Computed values

Compound; Space group; System; Method; Remark; Theoretical minimum vertical band gap [eV]; experiment
SrCaTiSnO₆; Pmmm; external pressure of 7.5 GPa; DFT (PBE); -; 3.195; -
WTe2; -; sheet, -0.8% uniaxial strain in its plane, at right angles to a shortest lattice vector; HSE06@PBE; doubtful: the step to a band edge, which was taken from another method's bands, may not hold here; 1.838; -
ruthenium monosilicide (RuSi); P2₁3; in the FeSi lattice; hybrid DFT (HSE06); doubtful: the step to a band edge, which was taken from another method's bands, may not hold here; 0.417; -
Sr2HfSnO6; P4/mmm; -; WC; -; 2.661; -
SrMg₂Bi₂; P3̄m1; -2.4% uniaxial strain parallel to [112̄0]; PBE0@PBE; -; 1.696; -
KLaTi₂O₆; P4/mmm; -; DFT (PBEsol); -; 2.043; -
ZnCdIn₄Se₈; C2; +1% [001] uniaxial strain, lateral dimensions fixed; mBJ; -; 1.972; -
ordered Sn₀.₂₅Si₀.₇₅; P4̄m2; -; GW (G0W0@PBE); -; 0.888; -
La4Zr3O12; R-3; -0.5% biaxial strain in the (0001) plane; SCAN; -; 4.563; -
BaSrHf₂O₆; P4/mmm; external pressure of 3 GPa; LAK; -; 4.754; -
Sn3GeSe4; Pm; -; HSE06@PBE; -; 1.408; -
yttrium niobate (YNbO₄); Cmmm; external pressure of 7.5 GPa; GW (G0W0@PBE); -; 3.809; YNbO4 (C2/c): optical gap 4.4 eV (at an unstated temperature, from Tauc plots of transmittance, on a single crystal)
K2NiF4-type strontium orthostannate; I4/mmm; -; revPBE+D3(BJ); -; 3.340; Sr2SnO4 (Cmce): optical gap 4.6 eV (roughly, at an unstated temperature, by optical absorption)
zinc silicon nitride (ZnSiN₂); R3m; external pressure of 10 GPa; hybrid DFT (HSE06); -; 2.309; -
ScInAl₂N₄; I4̄; biaxial ε∥ = -1%, (001) plane; DFT (PBEsol); -; 2.802; -
β-germanium nitride; P6₃/m; biaxial ε∥ = -1.5%, (0001) plane; HSE06@PBE; -; 3.900; -
CdHgCu₄Si₂Se₈; Pm; -; hybrid DFT (HSE06); -; 1.287; -
LiAuTa₂O₆; R3; in the LiAgTa₂O₆ lattice; DFT (PBEsol); -; 1.766; -
Zr2GeSiO8; Cmm2; -; B3LYP; -; 4.611; -
bromine trifluoride (BrF₃); Cmc2₁; -; PBE+D3(BJ); -; 2.279; -
ordered AlP₀.₈₇₅As₀.₁₂₅; R3; -; DFT (PBEsol); -; 0.897; -
rutile HfO2; P42/mnm; -; hybrid DFT (HSE06); -; 5.522; HfO2 (monoclinic, P21/c): smallest direct gap 5.61 eV (powder, 300 K, diffuse reflectance)
cadmium fluoride (CdF₂); P6₂22; -; PBE0@PBE; -; 6.581; CdF2 (Fm-3m): smallest direct gap 8.4 eV
Rb2O6IBr; R3m; +1% biaxial strain in the (10-10) plane; HSE06@PBE; -; 4.667; -
Ga₃PO₇; R3m; biaxial ε∥ = +1%, (0001) plane; HSE06@PBE; -; 4.739; -
Bi2O2S; I4/mmm; -; DFT (r2SCAN); -; 1.953; -
ordered Mg₀.₅Zn₀.₅O; Pmn2₁; +3% uniaxial strain parallel to [010]; PBE+D3(BJ); -; 1.798; Mg0.5Zn0.5O (alloy, P63mc): band gap 4.5 eV (film)
Cu2GaAlO4; P-3m1; -; PW91; -; 1.888; -
KScTi₂O₆; Amm2; -; r2SCAN0; -; 5.569; -
Al4GaN5; R3m; -; revPBE+D3(BJ); -; 3.216; -
BaSrZrTiO₆; Pmm2; -1.6% uniaxial strain parallel to [001]; hybrid DFT (HSE06); -; 3.889; -
ordered Sn₀.₀₆₂₅Si₀.₄₃₇₅Ge₀.₅; P4̄m2; +1.5% shear, axes [001] and [100]; GLLB-SC; -; 0.554; -